Task: estimate the PBE0@PBE result for KLaPdO3 in C2/m.
Answer: calculated minimum direct energy gap 3.235 eV

Q: What does HSE06@PBE give for the monoclinic GeSi₂N₄(010) surface in P2₁/m, no. 11 (film thickness 7.4 Å)?
A: The calculated minimum direct energy gap is 2.337 eV.

Q: What does HSE06@PBE give for the CuPt-ordered GaP₀.₅As₀.₅(112̄0) surface (film thickness 4.0 Å)?
A: The calculated minimum direct energy gap is 2.608 eV.
Measurements on GaP0.5As0.5 (alloy, F-43m) find a smallest direct gap of 2.04 eV (polycrystal, 1e+17 carriers per cm³, 300 K, electroreflectance).

Task: estimate the PBE0@PBE result for an atomically thin sheet of monoclinic BiInSe₃ in P2₁/m, no. 11 (number of layers: 2).
Answer: calculated minimum direct energy gap 1.521 eV

Task: estimate the HSE06 result for trigonal In₂GaN₃ in P3m1, no. 156.
Answer: calculated minimum direct energy gap 0.985 eV

Q: What does LDA give for an atomically thin sheet of rhombohedral indium monotelluride in R3m, no. 160 (1 monolayer)?
A: The calculated minimum direct energy gap is 1.714 eV.
In the lab, InTe (P63/mmc) shows a band gap of 1.8 eV (film, 2 layers, scanning tunnelling spectroscopy).

Task: estimate the optB88-vdW result for the (11-20) surface of delafossite AgInO2 in R-3m (9.9 Å film).
Answer: calculated minimum direct energy gap 0.507 eV
In experiments on bulk AgInO2 (3-layer polytype, R-3m), the smallest direct gap is 3.0 eV (powder, diffuse reflectance).

Q: What does HSE06@PBE give for the rhombohedral zinc silicon nitride(112̄0) surface in R3m, no. 160 (film thickness 4.6 Å)?
A: The calculated minimum direct energy gap is 2.649 eV.

Q: What does LDA give for an atomically thin sheet of tetragonal germanium monoxide in P4/nmm, no. 129 (number of layers: 5)?
A: The calculated minimum direct energy gap is 1.197 eV.

Q: What does r2SCAN give for the (010) surface of PbSO3 in P21/m (10.6 Å film)?
A: The calculated minimum direct energy gap is 3.490 eV.

Task: estimate the HSE06@PBE result for tetragonal LiBeP in P4/nmm, no. 129.
Answer: calculated minimum direct energy gap 2.291 eV

Task: estimate the PBEsol result for fluorite CdF2 in Fm-3m.
Answer: calculated minimum direct energy gap 3.303 eV
When CdF2 (Fm-3m) is measured, the smallest direct gap is 8.7 eV.

Task: estimate the PBEsol result for the rocksalt barium telluride(110) surface (film thickness 19.7 Å).
Answer: calculated minimum direct energy gap 1.236 eV

Task: estimate the PBE+D2 result for open-framework Si (Si24) in Cmcm.
Answer: calculated minimum direct energy gap 0.555 eV
Experiment gives Si (Cmcm) a smallest direct gap of 1.51 eV (single crystal, optical absorption).

Task: estimate the HSE06@PBE result for the rhombohedral ordered Si₀.₂₅Ge₀.₇₅(112̄0) surface in R3m, no. 160 (8.0 Å slab, dangling bonds saturated with H).
Answer: calculated minimum direct energy gap 1.792 eV

Q: What does PBE0@PBE give for monoclinic ordered Si₀.₅Ge₀.₅ in C2/m, no. 12?
A: The calculated minimum direct energy gap is 2.045 eV.